First-principles data

When NiSi (Pnma) is measured, the volume is 12.10 Å³/atom (diffraction). B20 NiSi (P2_13) was studied in r2SCAN, where its volume per atom equals 11.1 Å^3/atom.